Calculated properties

## MgB2SiN4 (I-42m)
r2SCAN+D3(BJ)-ATM results
volume: 8.0 Å³/atom

## PdBaTe₂O₆ (C2/c, No. 15)
r²SCAN results
density: 5.360 g/cm³
mean distance to the nearest neighbour: 1.975 Å
lattice constant b: 5.357 Å
β of the conventional cell: 91.11 °
mean distance from the Te site to its 3 nearest neighbours: 1.886 Å

## Ba3Mg3SbAs2H3 (R3)
WC results
formation energy: -0.91 eV/atom

## Ti₂HfBa₃O₉ (P3̄m1, No. 164)
HSE12s results
calculated smallest direct gap: 4.157 eV

## MgSn₃SSe₃ (R3m, No. 160)
vdW-DF2 results
remark: doubtful: the cell's symmetry or starting geometry may have kept it from a lower structure
volume: 29.6 Å³/atom

## CuAsN₂ (I4̄2d, No. 122)
GAM results
bulk modulus: 132 GPa

## BaMg2Au2 (I4/mmm)
r²SCAN results
resistivity times mean free path, ρλ (along c): 23.12 10⁻¹⁶ Ω m²

## BaBrI (P4/nmm)
r²SCAN results
mean electronic relative permittivity: 3.702
long-wavelength refractive index (mean over directions): 1.924
birefringence (extraordinary less ordinary index): 0.017

## Ru₆TiP₄ (P6̄m2, No. 187)
AM05 results
volume: 13.2 Å³/atom

## SnVS₂Te₂ (P3m1, No. 156)
rVV10 results
elastic constant C13: 16.34 GPa
elastic constant C33: 38.14 GPa
elastic constant C44: 9.96 GPa
largest spin moment on one atom: 1.237 μB
Poisson's ratio (Hill average): 0.298

## Ti2Se3 (R-3c), +1% biaxial strain in the (0001) plane
BLYP results
density of states within about 0.2 eV of the Fermi level: 0.724 states/eV per atom

## ZnMg₅S₂Te₄ (Cm, No. 8)
PBEsol results
hole mass (harmonic mean over directions): 0.688 m_e
shear modulus (Hill average): 14.80 GPa
Young's modulus (Hill average): 39.88 GPa
highest zone-centre vibration of the computed cell: 334.5 cm⁻¹
energy of mixing from Zn3STe2 and Mg3STe2 in the Imm2 structure: 20.05 meV/atom
Poisson's ratio (Hill average): 0.347

## KFrCl₂ (R3̄m, No. 166)
r2SCAN+D3(BJ) results
volume: 36.9 Å³/atom

## Zr₄CN₃ (Pm3̄m, No. 221)
TM results
formation energy: -1.69 eV/atom

## Ag3Ga (Pm-3m)
HSE06 results
formation energy: -0.02 eV/atom

## Sb₂Se₂Te (R3m, No. 160), -3% axial strain in the [0001] direction
r2SCAN+D3(BJ) results
lattice constant a: 4.139 Å
lattice constant c: 28.64 Å
density: 6.203 g/cm³
mean distance to the nearest neighbour: 2.903 Å
shortest distance from Se to its first shell of neighbours: 2.815 Å
longest distance from Se to its first shell of neighbours: 3.011 Å
expt.: unstrained Sb2Se2Te (R3m): a = 4.112, c = 29.495 Å (diffraction)

## PbGe₄SeTe₄ (I4/mmm, No. 139)
LDA results
electron effective mass: 0.12 m_e

## ordered Mg₀.₂₅Hg₀.₂₅Zn₀.₅Te (P3m1, No. 156), biaxially strained by -3% in the (0001) plane
r²SCAN results
lowest optical phonon at the zone centre (negative if imaginary): 22.48 cm⁻¹

## ordered Al₀.₄Ga₀.₆P₀.₈Sb₀.₂ (R3m, No. 160)
r²SCAN results
hole mass (harmonic mean over directions): 0.218 m_e

## Ni₄Pt₂PdCoGe₂Si₂ (I4mm, No. 107)
HSE06 results
longitudinal speed of sound in a polycrystal: 5.317 km/s
transverse speed of sound in a polycrystal: 2.597 km/s
elastic Debye temperature: 373.8 K

## AlZnZr₂ (Pmmm, No. 47)
SCAN results
density of states within about 0.2 eV of the Fermi level: 0.620 states/eV per atom
mean Fermi velocity: 3.863 10⁵ m/s

## AlCuPtNi (Pmmm, No. 47), at the lattice parameters of AgPtCuAl
LDA (VWN) results
calculated band gap: 0.00 eV

## KCd2GaSe4 (I-4)
PET-OMat-S (machine-learned potential) results
shear modulus (Hill average): 7.61 GPa
Young's modulus (Hill average): 21.31 GPa
elastic constant C11: 42.81 GPa
elastic constant C12: 30.81 GPa
elastic constant C13: 31.16 GPa
elastic constant C33: 49.88 GPa

## Ge₂N₂S (I4/mmm, No. 139)
HSE06 results
remark: without LO-TO splitting
highest zone-center phonon: 703 cm-1

## SnGa₃AlSb₂Te (Cm, No. 8)
PBEsol results
volume: 29.2 Å³/atom

## BiSn₃Cd₃As₂Sb₃ (Cm, No. 8)
r²SCAN results
density of states within about 0.4 eV of the Fermi level: 0.136 states/eV per atom
highest zone-centre vibration of the computed cell: 220.2 cm⁻¹
energy of mixing from CdSnAsSb and CdSnBiSb in the R3m structure: -1.788 meV/atom

## HgCu₂LaSi (I4mm, No. 107), at the lattice parameters of LaZn₂HgSi
r²SCAN results
lowest optical phonon at the zone centre (negative if imaginary): 43.30 cm⁻¹

## TeP₂O₆F₂ (P3̄, No. 147), biaxially strained by -0.5% in the (0001) plane
PBEsol results
calculated smallest direct gap: 3.917 eV

## germanium selenide (R3̄m, No. 166), +2.4% shear, axes [11̄00] and [112̄0]
LDA results
energy relative to the unstrained cell: 1.800 meV/atom
shear stress: 1.070 GPa

## K3In2Br5 (I4/mmm), +2.25% shear strain between [110] and [001]
r²SCAN results
energy relative to the unstrained cell: 0.201 meV/atom
shear stress: 0.080 GPa

## ordered ZnSe₀.₅S₀.₅ (Cm, No. 8)
r2SCAN+D3(BJ) results
energy of mixing from ZnS and ZnSe in the P63mc structure: 5.259 meV/atom

## Cu2HgSnSTe2Se (Cm)
MS-PBEl results
remark: doubtful: it includes the strain energy of another functional's geometry
formation energy: -0.16 eV/atom